Simulation summary

Zn4S3Te (Pm) / Stillinger-Weber (force field) (remark: without LO-TO splitting) / maximum zone-center phonon frequency (no LO-TO splitting): 447 cm⁻¹
ScPt5 (P6/mmm) / PET-OMat-S (machine-learned potential) (remark: without LO-TO splitting) / maximum zone-center phonon frequency (no LO-TO splitting): 256 cm⁻¹
C12H12O4 (C2/m) / PET-OMat-S+D3(BJ) (machine-learned potential) (remark: doubtful: it relaxed to a cell whose proportions differ from the given one's by over 8%; without LO-TO splitting) / maximum zone-center phonon frequency (no LO-TO splitting): 3131 cm⁻¹
Ti2Co3Al (Cmmm) / MACE-MPA-0 (machine-learned potential) (remark: without LO-TO splitting) / maximum zone-center phonon frequency (no LO-TO splitting): 329 cm⁻¹
TaAlSi (P3_112) / PET-OMat-S (machine-learned potential) (remark: without LO-TO splitting) / maximum zone-center phonon frequency (no LO-TO splitting): 382 cm⁻¹
K2SCl4I2 (I4/mmm) / PET-OMat-S (machine-learned potential) (remark: without LO-TO splitting) / maximum zone-center phonon frequency (no LO-TO splitting): 314 cm⁻¹
Mo4Se2TeS5 (Cm) / rVV10 (remark: without LO-TO splitting) / maximum zone-center phonon frequency (no LO-TO splitting): 411 cm⁻¹
Ni7Pd2 (P-62m) / EAM (force field) (remark: without LO-TO splitting) / maximum zone-center phonon frequency (no LO-TO splitting): 276 cm⁻¹
SrLa2TiO6 (R-3) / SevenNet-l3i5 (machine-learned potential) (remark: without LO-TO splitting) / maximum zone-center phonon frequency (no LO-TO splitting): 634 cm⁻¹
K2ZrI4Br2 (I4/m) / DFT-PBEsol (remark: without LO-TO splitting) / maximum zone-center phonon frequency (no LO-TO splitting): 232 cm⁻¹
Na2FeC5N6H4O3 (Pnnm), -3% biaxial strain in the (001) plane, other dimensions held / DFT-PBEsol (remark: without LO-TO splitting) / maximum zone-center phonon frequency (no LO-TO splitting): 3662 cm⁻¹ [expt.: unstrained Na2FeC5N6H4O3 (Pnnm): highest zone-centre phonon 3630 cm⁻¹ (FTIR)]
GeSb2Se4 (I-4m2) / optB88-vdW (remark: without LO-TO splitting) / maximum zone-center phonon frequency (no LO-TO splitting): 131 cm⁻¹
Rb4NaInLi2Te4 (I-42m) / DFT (r2SCAN) (remark: without LO-TO splitting) / maximum zone-center phonon frequency (no LO-TO splitting): 228 cm⁻¹
Hg5ZnS4Te2 (P3m1) / PET-MAD-S 1.6+D3(BJ) (machine-learned potential) (remark: without LO-TO splitting) / maximum zone-center phonon frequency (no LO-TO splitting): 306 cm⁻¹
PbSiO4 (F-43m), on the lattice of SnSiO4 / hybrid DFT (HSE06) (remark: without LO-TO splitting) / maximum zone-center phonon frequency (no LO-TO splitting): 1196 cm⁻¹
Cd6SSe2Te3 (Pm) / PET-OMAD-S (machine-learned potential) (remark: without LO-TO splitting) / maximum zone-center phonon frequency (no LO-TO splitting): 258 cm⁻¹